Simulation summary

- ZnFeNb2 in P4/mmm: MACE-MPA-0 (machine-learned potential) volume 15.5 Å³/atom
- Bi4Ga4CdSe in R3m, at 4 GPa: PBEsol volume 28.7 Å³/atom
- Sn6ScY in P4/mmm: r2SCAN volume 25.2 Å³/atom
- Al12W2NbTi in Pmmm, +1% uniaxial strain along [100]: r2SCAN volume 15.3 Å³/atom
- WNb11 in Cmmm: HSE06 volume 17.6 Å³/atom
- zinc-blende TiC: GFN1-xTB (tight binding) volume 12.0 Å³/atom [observed: TiC (Fm-3m): volume 10.13 Å³/atom (diffraction)]
- Au2BaP4 in Fddd, at 4 GPa: HSE06 volume 21.3 Å³/atom [observed: Au2BaP4 (Fddd) at ambient pressure: volume 22.54 Å³/atom (293 K, diffraction)]
- Ga5CoHf in P4/mmm: LDA volume 15.0 Å³/atom
- C17H22O5S in P1, at 6 GPa: PET-OMat-S+D3(BJ) (machine-learned potential) volume 7.2 Å³/atom [observed: C17H22O5S (P1) at ambient pressure: volume 9.11 Å³/atom (100 K, diffraction)]
- C4H7BrINTe2 in Cc, at 9 GPa: PBEsol volume 11.5 Å³/atom
- PbLi2GeS3Se in Cm: PBEsol volume 21.1 Å³/atom
- Hg2GeTe4 in I-4, -3% biaxial strain in the (100) plane: PBEsol volume 31.0 Å³/atom
- Ga4AgPd3Ca2 in P-4m2, +0.5% biaxial strain in the (001) plane: PET-OMAD-S (machine-learned potential) volume 18.8 Å³/atom
- 1T-TiS2 in P-3m1: r2SCAN+D3(BJ) volume 19.0 Å³/atom [observed: volume 19.14 Å³/atom (diffraction)]
- Mo4Ta2Nb3 in P-3m1: MACE-MPA-0 (machine-learned potential) volume 17.0 Å³/atom
- Ta5RuGe2 in P-4m2: HSE06 volume 16.3 Å³/atom
- Nb3B4 in Immm: vdW-DF volume 10.8 Å³/atom [observed: volume 10.97 Å³/atom (diffraction)]
- WLuBa2O6 in P4/mmm, P4/mmm order with 33% unlike pairs: SevenNet-0 (machine-learned potential) volume 15.2 Å³/atom
- Cu3IrTa4 in Pmmm, +0.75% uniaxial strain along [010]: HISS+SOC volume 15.1 Å³/atom
- InAlPt in P4/nmm: SevenNet-0 (machine-learned potential) volume 20.0 Å³/atom
- SnBaLi2STeSe2 in Cm: MACE-MPA-0 (machine-learned potential) volume 28.7 Å³/atom
- CsKRbP in P63mc: PBEsol volume 39.8 Å³/atom
- MoFeCa2O6 in P4/mmm: PET-OMat-S (machine-learned potential) volume 12.3 Å³/atom [observed: MoFeCa2O6 (P21/c): volume 11.52 Å³/atom (diffraction)]
- VTa8 in I4/mmm: r2SCAN volume 17.6 Å³/atom
- SO3 in P6322: r2SCAN volume 7.4 Å³/atom [observed: SO3 (Pna21): volume 14.34 Å³/atom (diffraction)]
- LuAsSb in P4/nmm: r2SCAN volume 24.2 Å³/atom
- KH2PO3Te in Cm: r2SCAN volume 16.5 Å³/atom
- V2Sn3SSe9 in P3m1: rev-vdW-DF2 volume 23.4 Å³/atom
- RuSe2 in P-3m1: optB88-vdW volume 20.5 Å³/atom [observed: RuSe2 (Pa-3): volume 17.42 Å³/atom (diffraction)]
- Ta3WTe8 in P-6m2, at 8 GPa: rev-vdW-DF2 volume 23.2 Å³/atom
- WYF6 in Fm-3m, +1% biaxial strain in the (001) plane: PBEsol volume 18.6 Å³/atom
- TaW3Cu2 in Cmmm, +3% uniaxial strain along [010]: optB88-vdW volume 15.4 Å³/atom